Computed values

Task: estimate the PBE+U result for AgNiO4Ti [Imma].
Answer: length of lattice vector a 6.099 Å, unit cell dimension b 6.469 Å and c lattice constant 8.450 Å

Q: What does MS2 give for cubic hafnia (under 6 GPa)?
A: The mean atomic volume is 10 Å^3/atom.
As measured, HfO2 (Fm-3m) at ambient pressure has a volume of 11.15 Å³/atom (diffraction).

Q: What does AM05 give for C5MoNb2Ta2 [R-3m] (remark: doubtful: it includes the strain energy of another functional's geometry)?
A: The ΔEf is -0.5 eV/atom.

Q: What does PBEsol give for N2ScY [P4/mmm] (uniaxially strained by -4.5% along [100], zero transverse strain) (remark: without LO-TO splitting)?
A: The highest-frequency Γ mode without LO–TO splitting is 531 cm^-1.